Comparing methods with experiment: volume

### DyCuAs2 (P4/nmm)
| source | value | notes |
|---|---|---|
| LDA+U | 17.43 Å³/atom | calculated |
| DFT (PBEsol) | 18.05 Å³/atom | calculated |
| SevenNet-l3i5 (machine-learned potential) | 18.82 Å³/atom | calculated |
| DFT (PBE) | 18.84 Å³/atom | calculated |
| r2SCAN meta-GGA | 18.54 Å³/atom | calculated |
| expt. | 18.57 Å³/atom | 295 K, diffraction |

### Y5Mg5Fe4Al12Si6 (P4/mmm)
| source | value | notes |
|---|---|---|
| r2SCAN meta-GGA | 17.56 Å³/atom | calculated |
| expt. | 17.44 Å³/atom | 296 K, diffraction |

### RhAs (Pnma)
| source | value | notes |
|---|---|---|
| a learned potential, on a structure that the potential relaxed and DFT didn't, by a learned potential, on a structure that it relaxed and DFT didn't | 15.28 Å³/atom | calculated |
| expt. | 15.09 Å³/atom | diffraction |

### Nd5Fe2B6 (R-3m)
| source | value | notes |
|---|---|---|
| r2SCAN meta-GGA | 16.46 Å³/atom | calculated |
| expt. | 16.09 Å³/atom | diffraction |

### argyrodite Ag7PSe6
| source | value | notes |
|---|---|---|
| r2SCAN meta-GGA | 22.69 Å³/atom | calculated |
| expt. | 22.32 Å³/atom | 293 K, diffraction |

### C15 HoPt2
| source | value | notes |
|---|---|---|
| HSE06 hybrid DFT | 18.33 Å³/atom | calculated |
| r2SCAN meta-GGA | 18.39 Å³/atom | calculated |
| PBE0 | 18.32 Å³/atom | calculated |
| DFT-LDA | 17.64 Å³/atom | calculated |
| DFT (PBEsol) | 18.05 Å³/atom | calculated |
| expt. | 18.23 Å³/atom | diffraction |
| expt. | 18.19 Å³/atom | diffraction |

### B2 MgTl
| source | value | notes |
|---|---|---|
| r2SCAN meta-GGA | 23.94 Å³/atom | calculated |
| r2SCAN+rVV10 | 23.5 Å³/atom | calculated |
| DFT (PBE) | 25.02 Å³/atom | calculated |
| DFT (PBEsol) | 23.67 Å³/atom | calculated |
| AM05 | 23.78 Å³/atom | calculated |
| expt. | 23.88 Å³/atom | diffraction |

### CsNH2SO3 (P21/c)
| source | value | notes |
|---|---|---|
| r2SCAN meta-GGA | 14.81 Å³/atom | calculated |
| expt. | 14.83 Å³/atom | 298 K, diffraction |